PbZrO4 in P2/c (temperature: 300, grain: 20) was studied in DFT (r2SCAN), where its phonon thermal conductivity along the c axis at 300 K from r2SCAN Boltzmann transport calculations equals 9.99 W/m-K.
Within DFT (r2SCAN), a (1 0 0) slab of orthorhombic Sc$_{3}$As$_{2}$ in Pnma is found to have a work function φ of 3.46 eV.
orthorhombic CaRuO$_{3}$ (calcium ruthenium trioxide) in Pnma was studied in Meep, on r2SCAN, where its polarization extinction ratio (PER) of the wire grid at 365 nm equals 17.7 dB and its pass-axis transmittance of the wire grid at 365 nm equals 67 %.
Within DFT (r2SCAN), monoclinic Sc$_{5}$Se$_{6}$ in C2/m is found to have a mass per unit volume of 4.82 g/cm3, an E$_{hull}$ (compound itself excluded from the hull) of 22 meV atom⁻¹, a cohesive energy of the solid of 5.13 eV per atom and a N(E$_{F}$) of 0.38 per eV per atom.
Within DFT (r2SCAN), a (11$\bar{2}$0) slab of trigonal ordered Mg$_{0.2}$Zn$_{0.8}$S in P3m1 is found to have an ionization potential (IP) of 6.35 eV.
monoclinic Sc$_{2}$GeO$_{5}$ in C2/c was studied in Boltzmann equation in r2SCAN, where its off-diagonal fraction κ$_{OD}$/κ$_{L}$ at 300 K (BTE, r2SCAN) equals 7.96 % and its mean fractional phonon linewidth at T = 300 K from r²SCAN Boltzmann transport calculations equals 1.25 %.
rhombohedral Pt$_{2}$CsS$_{3}$ in R$\bar{3}$m was studied in r2SCAN, of the electrons alone, at long wavelengths, where its birefringence equals 1.034 and its refraction index equals 2.672.
rhombohedral SnZrO$_{3}$ in R3m was studied in hybrid DFT (HSE06), where its theoretical E$_{gap}$ equals 3.76 eV.
monoclinic ZrRb$_{2}$Te$_{3}$ in P2$_{1}$/c was studied in strained cells' levels (r2SCAN, without spin-orbit coupling), where its electron deformation potential equals 1.8 eV.
rhombohedral Ba$_{2}$MgB$_{2}$O$_{6}$ in R$\bar{3}$m (gap: HSE06, wavelength: 420, thickness: 500) was studied in r2SCAN with independent particles and HSE06's gap, where absorption reaches 1 per μm (remark: 0.60 eV above the gap), where its optical absorption edge taken at α = 1 μm⁻¹ equals 7.21 eV.
rhombohedral Ba$_{4}$O$_{3}$ in R$\bar{3}$m was studied in DFT (r2SCAN), where its clean-limit London penetration depth (r2SCAN, with any spin-orbit correction) equals 97 nm, its ξ$_{clean}$ (r²SCAN, incl. spin-orbit coupling correction, if any) equals 3382 nm, its twice the first moment of the Eliashberg function α²F(ω) equals 129 meV² and its ω$_{log}$ (r2SCAN, with any SOC correction) equals 11.2 meV.
Within DFT (PBEsol), hexagonal Tc$_{2}$N in P6$_{3}$/mmc is found to have a G of 183 GPa and a Young modulus of 473 GPa.
Within hybrid DFT (HSE06), orthorhombic Ag$_{3}$PS$_{4}$ (silver orthothiophosphate) in Pmn2$_{1}$ is found to have a theoretical smallest direct band-gap energy E$_{g}$,dir of 2.24 eV. In experiments on it, the band gap is 2.43 eV (powder, diffuse reflectance).
InGaO2 in Ima2 (temperature: 300, grain: 20) was studied in hybrid DFT (HSE06), where its maximum directional lattice thermal conductivity κ$_{lat}$ at T = 300 K (BTE with HSE06 force constants) equals 1.66 W/m-K, its isotopically pure mean κ$_{L}$ at 300 K (HSE06, BTE) equals 1.43 W/m-K, its four-phonon scattering rate normalized to the total rate for heat-carrying phonons at 300 K (BTE at the HSE06 level) equals 20.8 %, its κ-weighted median phonon MFP (HSE06, BTE, 300 K) equals 3.5 nm, its phonon thermal conductivity along a at 300 K from the BTE with HSE06 force constants equals 1.66 W/m-K and its HSE06 phonon thermal conductivity in the b direction at 300 K from Boltzmann transport theory equals 1.26 W/m-K.
Within DFT (r2SCAN), berthierite (FeSb2S4) in Pnma is found to have a minimum optical phonon frequency at q = 0 of 40 cm^-1.
Within DFT (r2SCAN), trigonal TaLiTeO$_{6}$ in P$\bar{3}$1c (temperature: 300) is found to have a phonon thermal conductivity along the c axis at 300 K from r2SCAN Boltzmann transport calculations of 17.37 W/m-K.